Calculated properties

antifluorite Na2Se (space group Fm-3m) (+1% biaxial strain in the (110) plane) was studied in PET-OMat-S (machine-learned potential), where its energy relative to the unstrained cell equals 0.817 meV/atom and its mean in-plane stress, positive in tension equals 0.486 GPa.

In experiments on unstrained SnS2 (P-3m1), the smallest direct gap is 2.88 eV (optical measurement). Within B3LYP, berndtite (SnS$_2$) (space group P$\bar{3}$m1) (-1.5% biaxial strain in the (0001) plane, other dimensions held) is found to have a calculated smallest direct gap of 3.119 eV.

Experiment gives Ir (Fm-3m) a density of 22420 kg/m³, or 22.42 g/cm³ (fcc, 290 K) and a = 3.839 Å (293 K). Within PBEsol, fcc Ir (space group Fm$\bar{3}$m) is found to have a density of 22.72 g/cm³, a mean distance to the nearest neighbour of 2.708 Å, a lattice constant a of 3.830 Å and a mean distance from the Ir site to its 12 nearest neighbours of 2.708 Å.

Experimentally, unstrained C (Fd-3m) has a volume of 5.67 Å³/atom (323 K, diffraction). cubic diamond (C) (+0.8% uniaxial strain along [001]) was studied in PBE+D4, where its volume equals 5.7 Å³ per atom.

Within LDA, scheelite-type BaMoO$_4$ (remark: doubtful) is found to have an electron effective mass of 2.17 electron masses.

Within PBE, HfP$_2$ (space group P6/mmm) is found to have a volume of 16.2 Å³ per atom.

Within LDA, AgMgPdSn (space group F$\bar{4}$3m) (on the lattice of LiMgPdSn) is found to have a lowest optical phonon at the zone centre (negative if imaginary) of 104.5 cm⁻¹.

Within r2SCAN, breithauptite (NiSb) is found to have a phonon-limited resistivity at 300 K of 8.4 μΩ cm.

ZrVN$_2$ (space group R$\bar{3}$m) was studied in LDA (remark: without LO-TO splitting), where its highest zone-center phonon equals 592 cm⁻¹.

In experiments on unstrained CaS (Fm-3m), the volume is 23.03 Å³/atom (diffraction). Within r2SCAN+rVV10, rock-salt CaS (+2% uniaxial strain along [001]) is found to have a volume of 23.2 Å³ per atom.

In$_2$SbP (space group P$\bar{4}$m2) was studied in PBEsol, where its volume equals 29.8 Å³ per atom.

Within PBEsol, TiSiC$_2$ (space group P3m1) (-2% uniaxial strain along [0001]) is found to have a volume of 11.4 Å³ per atom.